DFT results

When CaFe2O4-type BaLa$_2$O$_4$ is calculated with DFT-HSE06, the computed bandgap energy is 4.5 eV.

When ScSbSe3 (C2/c) is calculated with r2SCAN+rVV10, the computed bandgap energy is 1.2 eV.

When Ba12Lu22AgScO48 (P1) is calculated with DFT-HSE06, the computed bandgap energy is 1.6 eV.

When Al3 As4 Rb1 Sn1 (P3m1) is calculated with DFT-HSE06, the computed bandgap energy is 1.3 eV.

When B1 H1 P1 (P3m1) is calculated with an optimally tuned hybrid, the computed bandgap energy is 3.2 eV.

We ran DFT-HSE06 on Ga4 Mg9 Ni6 O21 (P-1) and found that its computed bandgap energy is 4.5 eV.

We ran DFT-r2SCAN on NaInTe (Cmcm) and found that its computed bandgap energy is 0.2 eV.

When Ag$_{24}$CAs$_7$HS$_{31}$ (Cm) is calculated with r2SCANh, the computed bandgap energy is 1.5 eV.

When As2 Ba4 Se1 (I-42d) is calculated with DFT-r2SCAN, the computed bandgap energy is 1.5 eV.

We ran r2SCAN+rVV10 on Cs3 Hf12 N16 (P-6) and found that its computed bandgap energy is 0.0 eV.

We ran DFT-HSE06 on As6 K2 Si7 (C2/m) and found that its computed bandgap energy is 1.3 eV.

We ran DFT-HSE06 on La1 Nb7 O19 (P321) and found that its computed bandgap energy is 3.6 eV.

We ran DFT-HSE06 on Ni2SiO4 (Pnma) and found that its computed bandgap energy is 5.1 eV.

We ran DFT-r2SCAN on Ni5 Zn8 (I-43m) and found that its computed bandgap energy is 0.0 eV.

When Hf2 N4 Rb1 Ta1 (P-6m2) is calculated with r2SCAN+rVV10, the computed bandgap energy is 0.4 eV.

We ran DFT-r2SCAN on Li3 Mo4 N16 Si4 Ti3 (P-3m1) and found that its computed bandgap energy is 0.0 eV.

We ran DFT-r2SCAN on PtGeS (Pca21) and found that its computed bandgap energy is 1.0 eV.

We ran G0W0 with spin-orbit coupling on As4 Ba4 Sn1 (P4$_2$/nmc) and found that its computed bandgap energy is 1.0 eV.

When Ag1 Nd1 Te4 Th1 (P2/m) is calculated with r2SCAN+rVV10 (remark: 4f levels left out), the computed bandgap energy is 1.3 eV.

When SrGeF6 (R-3) is calculated with G0W0 with spin-orbit coupling, the computed bandgap energy is 11.0 eV.

When Cs2Cd3S4 (C222) is calculated with DFT-r2SCAN, the computed bandgap energy is 2.4 eV.

We ran r2SCAN+rVV10 on SnS (P21/m) and found that its computed bandgap energy is 0.4 eV. In the lab, SnS (orthorhombic distorted rocksalt) shows a band gap of 1.1 eV.

When rhombohedral ZnIn$_2$S$_4$ is calculated with DFT-HSE06, the computed bandgap energy is 1.1 eV. When it is measured, the band gap is 2.86 eV (single crystal, optical absorption at room temperature).

We ran r2SCANh on TlIn4Al6IrO18 (P-31m) and found that its computed bandgap energy is 1.8 eV.